Calculations on tetragonal manganese nickel nitride (P4̄m2, no. 115) (+2.4% biaxial strain in the (001) plane) with SevenNet-l3i5 (machine-learned potential) (remark: doubtful) yield an average volume per atom of 12 A^3/atom. Measurements on unstrained Mn3NiN (Pm-3m) find a volume of 11.74 Å³/atom (diffraction).

With TPSS, we obtain for tetragonal Co1 Mn2 Ni1 (P4/mmm, no. 123) an average volume per atom of 12 A^3/atom.

Calculations on epsilon-Ag3Sn (Pmmn) with PET-MAD-S 1.6 (machine-learned potential) yield an average volume per atom of 19 A^3/atom. Experiment gives it a volume of 18.49 Å³/atom (diffraction).

Calculations on NbO2 (I41/amd) (+1.5% biaxial strain in the (001) plane) with PET-OMat-S (machine-learned potential) yield an average volume per atom of 13 A^3/atom. When unstrained NbO2 (I41/a) is measured, the volume is 11.59 Å³/atom (diffraction).

Calculations on trigonal Ba1 Bi2 Ca2 (P3̄m1, no. 164) with PET-OMat-S (machine-learned potential) yield an average volume per atom of 42 A^3/atom.

Calculations on tetragonal Cu1 W1 (P4/nmm, no. 129) with DFT (PBEsol) yield an average volume per atom of 14 A^3/atom.

Calculations on monoclinic Al2 Ga1 N4 Sc1 (Cm, no. 8) (-1.5% uniaxial strain along [010]) with r2SCAN meta-GGA yield an average volume per atom of 12 A^3/atom.

With MACE-MPA-0 (machine-learned potential), we obtain for hexagonal close-packed osmium an average volume per atom of 14 A^3/atom. Experimentally, it has a volume of 13.98 Å³/atom (diffraction).

With r2SCAN meta-GGA, we obtain for monoclinic O10 Ta3 V1 (Pm, no. 6) (at 20 GPa) an average volume per atom of 12 A^3/atom.

Calculations on tetragonal C2 N3 Ti5 (I4/mmm, no. 139) (+1% biaxial strain in the (110) plane) with PET-MAD-S 1.6 (machine-learned potential) yield an average volume per atom of 10 A^3/atom.

With MACE-MPA-0 (machine-learned potential), we obtain for monoclinic As1 Bi4 Br1 O4 (C2/m, no. 12) an average volume per atom of 20 A^3/atom.

With DFT-LDA, we obtain for rhombohedral Hg2 S6 Te1 Zn5 (R3m, no. 160) (+2% biaxial strain in the (0001) plane) an average volume per atom of 22 A^3/atom.

Calculations on rhombohedral Ag1 Cl1 La1 N1 (R3m, no. 160) (+1% biaxial strain in the (0001) plane) with SevenNet-l3i5 (machine-learned potential) yield an average volume per atom of 21 A^3/atom.

Calculations on CuPt-ordered GaAlAs2 (R3m) (at 2 GPa) with GFN1-xTB (tight binding) yield an average volume per atom of 22 A^3/atom.

Calculations on tetragonal Ba3 O9 Pb2 Ta1 (P4/mmm, no. 123) with r2SCAN meta-GGA yield an average volume per atom of 16 A^3/atom.

Calculations on Pb2ZrTiO6 (P4mm) with DFT (PBEsol) yield an average volume per atom of 14 A^3/atom.